At the DFT (PBEsol) level, PdNi$_3$ (P2$_1$/m, no. 11) shows a net magnetic moment μ of 0.57 Bohr magnetons per atom. In the lab, Ni0.75Pd0.25 (alloy, Fm-3m) shows a saturation moment per atom of 0.59 μB. At the DFT (PBEsol) level, a (110) film of CoFe (about 12 Å thick, with Ti for the outermost Fe) shows a net magnetic moment μ of 1.40 Bohr magnetons per atom. According to DFT (PBE), L12 Fe$_3$Pt has a net magnetic moment μ of 2.14 Bohr magnetons per atom. In experiments on it, the saturation moment per atom is 2.2 μB (Cu3Au (L1_2) type, ordered, extrapolated to 0 K, magnetization). At the PBE+D3(BJ) level, VSe$_2$ (P$\bar{3}$m1, no. 164) (remark: not the ground state) shows a net magnetic moment μ of 0.15 Bohr magnetons per atom. According to DFT (r2SCAN), a (0 0 1)-oriented surface of Cr$_3$Se$_4$ (C2/m, no. 12) (thickness t = 16.8 Å) has a net magnetic moment μ of 1.43 Bohr magnetons per atom. At the DFT (LDA) level, the (100) surface of RhCo (C2/m) (16.6 Å film) shows a net magnetic moment μ of 1.04 Bohr magnetons per atom. According to DFT (PBE), a (1 1 1)-oriented surface of Mn$_3$Ge (Pm$\bar{3}$m, no. 221) (thickness t = 6.2 Å) has a net magnetic moment μ of 1.39 Bohr magnetons per atom. According to vdW-DF-C09, NiFe (C2/m, no. 12) has a net magnetic moment μ of 1.58 Bohr magnetons per atom. Experiment gives Fe0.5Ni0.5 (alloy, Fm-3m) a saturation moment per atom of 1.65 μB (magnetisation). According to DFT (PBEsol), a (11$\bar{2}$0)-oriented surface of NaGdSSe (R3m, no. 160) (thickness t = 6.1 Å) has a net magnetic moment μ of 1.75 Bohr magnetons per atom. According to DFT (PBEsol), a (1 1 0)-oriented surface of B2 BeCo (thickness t = 11.0 Å) has a net magnetic moment μ of 0.26 Bohr magnetons per atom. At the LDA (VWN) level, a 2D sheet of VTaTe$_4$ (P2/m, no. 10) (1 monolayer) shows a net magnetic moment μ of 0.19 Bohr magnetons per atom. At the DFT (PBE) level, a (0 0 1)-oriented surface of CoPtNi (P2/m, no. 10) (thickness t = 19.2 Å) shows a net magnetic moment μ of 0.97 Bohr magnetons per atom.